{"formula": "MgV2S6", "sg": "C2/m", "xc": "DFT (r2SCAN)", "remark": "without LO-TO splitting", "top zone-centre optical mode [cm⁻¹]": 544}
{"formula": "Sr2CN2F2", "sg": "P-3m1", "case": "-0.5% uniaxial strain along [1-100]", "xc": "hybrid DFT (HSE06)", "remark": "without LO-TO splitting", "top zone-centre optical mode [cm⁻¹]": 2153}
{"formula": "InGaAl2N4", "sg": "No. 156", "xc": "DFT (PBEsol)", "remark": "without LO-TO splitting", "top zone-centre optical mode [cm⁻¹]": 781}
{"formula": "Al4NP2Sb", "sg": "No. 115", "case": "-1.6% isotropic strain within the (110) plane", "xc": "MACE-MPA-0 (machine-learned potential)", "remark": "without LO-TO splitting", "top zone-centre optical mode [cm⁻¹]": 491}
{"formula": "GeSi2", "sg": "No. 141", "case": "+2% [100] uniaxial strain", "xc": "DFT (PBEsol)", "remark": "without LO-TO splitting", "top zone-centre optical mode [cm⁻¹]": 481}
{"formula": "InAlB2N4", "sg": "No. 121", "xc": "DFT (PBEsol)", "remark": "without LO-TO splitting", "top zone-centre optical mode [cm⁻¹]": 891}
{"formula": "SrGaSn3", "sg": "No. 107", "xc": "DFT (PBEsol)", "remark": "without LO-TO splitting", "top zone-centre optical mode [cm⁻¹]": 184}
{"formula": "SrSnS2", "sg": "No. 6", "xc": "DFT (PBEsol)", "remark": "without LO-TO splitting", "top zone-centre optical mode [cm⁻¹]": 225}
{"formula": "MgFeO4", "sg": "No. 30", "xc": "DFT (r2SCAN)", "remark": "without LO-TO splitting", "top zone-centre optical mode [cm⁻¹]": 746}
{"formula": "velikite (Cu2HgSnS4)", "xc": "MACE-MPA-0 (machine-learned potential)", "remark": "without LO-TO splitting", "top zone-centre optical mode [cm⁻¹]": 316}
{"formula": "Y2ZnPt3", "sg": "R-3m", "xc": "HISS", "remark": "without LO-TO splitting", "top zone-centre optical mode [cm⁻¹]": 249}
{"formula": "delafossite AgInO2", "sg": "R-3m", "case": "-1.2% uniaxial strain along [1-100]", "xc": "PET-OMat-S (machine-learned potential)", "remark": "without LO-TO splitting", "top zone-centre optical mode [cm⁻¹]": 564, "experiment": "unstrained AgInO2 (3-layer polytype, R-3m): highest zone-centre phonon 614 cm⁻¹ (powder, Raman)"}